Calculated properties

Compound, Space group, Case, Theory, Remark, Result, measured
(100) TiW₂ surface, Fmmm, t_film = 6.3 Å, r²SCAN, -, density of states within about 0.2 eV of the Fermi level 1.183 states/eV per atom, -
(010) MgZnO₂ surface, Cm, t_film = 5.0 Å, GGA-PBE, -, ionization potential 5.6 eV, -
CdBiO₂Cl, P2₁/m, -, PBE+D3, -, theoretical band gap 2.8 eV, -
PdNiSi, Cm, "Cu substituting for Si (next to 4 Ni and 5 Pd), 1 in 9", GGA-PBEsol, -, density of states within about 0.4 eV of the Fermi level 0.475 states/eV per atom, -
Zn2SSe, P63mc, "(10-10) surface, 10.3 Å film", r²SCAN, -, electron affinity 4.0 eV, -
Ga₂PSb, P3m1, -, PW91, doubtful: it includes the strain energy of another functional's geometry, formation energy -0.2 eV per atom, -
(311) niobium surface, -, t_film = 5.0 Å, PET-OMAD-S (machine-learned potential), -, surface energy 2.6 J/m², "Nb (Im-3m): mean surface energy 2.1 J/m² (high temperature, printed temperature unit doubtful)"
ZrSiC₂, P3m1, "Sc substitutional on Zr (site 1 of 2), on 1 of 8 sublattice sites", r²SCAN, -, substitution energy 0.9 eV, -
Ge2PBr, Pmn21, "sheet, 1 layer", GGA-PBE, -, ionization potential 5.4 eV, -
(110) B1 magnesium selenide surface, -, t_film = 7.8 Å, HSE06@PBE, -, theoretical band gap 2.2 eV, "bulk MgSe (zinc blende, F-43m): band gap 4.05 eV (300 K)"
SnPb₃C₂Ge₂, R3m, -, PET-MAD-S 1.6 (machine-learned potential), -, formation energy 0.9 eV per atom, -
InSc2N3, Immm, "(001) surface, 9.6 Å film", PET-MAD-S 1.6 (machine-learned potential), -, surface energy 2.8 J/m², -
InGa2P3, P63mc, "neutral Ga vacancy (site 1 of 2), 36-atom cell, from the pure elements", PET-MAD-S 1.6 (machine-learned potential), -, formation energy 4.7 eV, -
Au4Ag, R-3m, "(10-11) surface, 7.4 Å film", GGA-PBEsol, -, surface energy 1.2 J/m², -
(010) Ga₄PAs₂Sb surface, Cm, t_film = 4.1 Å, GGA-PBE, -, surface energy 0.4 J/m², -
AuMg, -, "thin film exposing the (110) face, t ≈ 9 Å, outermost Au atoms replaced with Cu", GGA-PBEsol, -, density of states within about 0.2 eV of the Fermi level 0.401 states/eV per atom, -
(110) zinc telluride surface, -, t_film = 10.7 Å, GGA-PBEsol, -, ionization potential 5.1 eV, ionisation energy 5.76 eV ((110) face)
NiFe, R-3m, -, DFT-LDA, -, density of states within about 0.2 eV of the Fermi level 0.930 states/eV per atom; mean Fermi velocity 3.390 10⁵ m/s; spin polarisation near the Fermi level -53.77 %; largest spin moment on one atom 2.441 μB, "Fe0.5Ni0.5 (alloy, Fm-3m): ordered moment 2.6 μB (for Fe, neutron diffraction and magnetometry)"
Mo₃S₄Se₂, -, "neutral S antisite on the Se site (site 2 of 2) in a sheet, supercell of 27 atoms", HSE06@PBE, doubtful, electron affinity 3.5 eV, -
(100) C16 Al₂Cu surface, -, t_film = 9.1 Å, GGA-PBEsol, doubtful: it includes the strain energy of another functional's geometry, surface energy 1.5 J/m², -
(112̄0) InAlS₃ surface, R3c, t_film = 12.6 Å, PBE0@PBE, -, theoretical smallest direct gap 2.729 eV, -
MnZnAl4Te8, P1, "neutral Al interstitial, 28-atom cell, from the pure elements", PET-OMat-S (machine-learned potential), -, formation energy 1.5 eV, -
antimony selenide, -, isolated sheet, PBE+D3, -, formation energy -0.2 eV per atom, -
Mo3Se5Te, Cm, "sheet, 2 layers", r²SCAN+D3(BJ), -, cleavage energy 0.4 J/m², -